Simulation summary

orthorhombic RhCo2Ni (Pmm2) | r2SCAN+rVV10 | calculated band gap Eg: 0.00 eV
tetradymite-type Sb2SeTe2, uniaxial strain ∥ [11-20]: +2.25% | PBE+D3(BJ) | calculated band gap Eg: 0.00 eV; vs measured: unstrained Sb2SeTe2 (R-3m): band gap = 0.34 eV (296 K, optical transmission)
cubic AlF3, relaxed from the R32 structure | r2SCAN meta-GGA | calculated band gap Eg: 8.54 eV; vs measured: AlF3 (R-3c): band gap = 11.0 eV (approximate value)
SiO2 (Ima2) | HSE06@PBE | calculated band gap Eg: 7.46 eV; vs measured: SiO2 (amorphous, fused silica): band gap = 9.0 eV (298 K)
In2AlP3 (P3m1), on the lattice of In2AlAs3 | PBE0@PBE | calculated band gap Eg: 1.91 eV
B2 ScRu, ε_biax = +1.5% in the (001) plane, all other strains zero | DFT (PBEsol) | calculated band gap Eg: 0.00 eV
rhombohedral Cd5Hg3S7Se (R3m), uniaxial strain ∥ [0001]: +3% | DFT-LDA | calculated band gap Eg: 0.00 eV
trigonal Bi3As3Te4Se2 (P3m1) | optB88-vdW | calculated band gap Eg: 0.18 eV
tetragonal PbTiO3 | GW (G0W0 from PBE) | calculated band gap Eg: 3.42 eV
orthorhombic In2ClBr (Amm2) | HSE06@PBE | calculated band gap Eg: 1.07 eV
cubic Mg2SiO4 (Fd-3m), uniaxial ε_[110] = -2.4%, ε⊥ = 0 | HSE06@PBE | calculated band gap Eg: 7.08 eV; vs measured: unstrained Mg2SiO4 (forsterite, Pnma): optical gap = 7.5 eV (single crystal, onset of absorption, possibly excitonic, band gap may be higher, optical transmission)
tetragonal Fe6PtAg (P4/mmm) | vdW-DF-cx | calculated band gap Eg: 0.00 eV
trigonal Ge3Si5 (P3m1) | DFT (PBEsol) | calculated band gap Eg: 0.27 eV
trigonal Mg2SSe (P3m1), at 4 gigapascals | DFT-LDA | calculated band gap Eg: 2.81 eV
WMoS4, free-standing 2D crystal, in-plane εxx = εyy = +1% | GFN1-xTB (tight binding) | calculated band gap Eg: 1.48 eV
wurtzite BeSe (P6_3mc) | DFT (PBEsol) | calculated band gap Eg: 3.08 eV; vs measured: BeSe (adamantine, F-43m): band gap = 4.3 eV (300 K)
rhombohedral WHfCAl (R3m) | optB86b-vdW | calculated band gap Eg: 0.00 eV
trigonal Al3NAsSb (P3m1) | DFT (PBEsol) | calculated band gap Eg: 0.00 eV
orthorhombic HfZrTi2N4 (Pmmm), under biaxial strain of +1.6% in the (010) plane | r2SCAN meta-GGA | calculated band gap Eg: 0.00 eV
Mo3WSe8 (Pmm2) | DFT-LDA | calculated band gap Eg: 0.70 eV
monoclinic Mg4HfSiO8 (C2/m) | GLLB-SC | calculated band gap Eg: 6.78 eV
orthorhombic CaCdZn2O4 (Amm2), under biaxial strain of +3% in the (010) plane | DFT (PBEsol) | calculated band gap Eg: 0.64 eV
ScHgGe (F-43m) | r2SCAN meta-GGA | calculated band gap Eg: 0.00 eV
InGaAl2PAs3 (Amm2) | DFT (PBEsol) | calculated band gap Eg: 0.48 eV
In6Te2Se3S (Cm), -1.5% biaxial strain in the (010) plane | PBE+D3 | calculated band gap Eg: 0.30 eV
trigonal YbMn2Sb2 (P-3m1), under biaxial strain of -1% in the (0001) plane | DFT (PBEsol) (remark: 4f levels left out) | calculated band gap Eg: 0.00 eV; vs measured: unstrained YbMn2Sb2 (P-3m1): band gap = 0.4 eV (single crystal, thermal activation of resistance)
LuLiH2F2 (R3m), at 8 GPa | AM05 | calculated band gap Eg: 3.55 eV
PbSbS2Br (C2/m), +2% uniaxial strain along [100] | HSE06@PBE | calculated band gap Eg: 1.99 eV
hexagonal TaPbS2 (P6_3/mmc) | HSEsol | calculated band gap Eg: 0.00 eV; vs measured: band gap = 0 eV (a metal, no gap)
trigonal Ta2TiC3 (P-3m1), uniaxial ε_[0001] = -3.6%, ε⊥ = 0 | DFT (PBEsol) | calculated band gap Eg: 0.00 eV
trigonal Ga4SbAs3 (P3m1) | DFT (PBEsol) | calculated band gap Eg: 0.00 eV; vs measured: GaAs0.75Sb0.25 (alloy, F-43m): band gap = 1.08 eV (film, 300 K, photoemission)
trigonal Ge5Si3 (P3m1), at 2 gigapascals | PBE0 | calculated band gap Eg: 1.55 eV